## anatase TiO₂ (I4₁/amd, #141), initial symmetry C2/c
GW (G0W0@PBE) results
theoretical band gap: 3.58 eV
experimental value: band gap = 3.2 eV (anatase)

## Pr₂ZnTiO₆ (Fm-3m, #225)
PBEsol results
theoretical band gap: 0.00 eV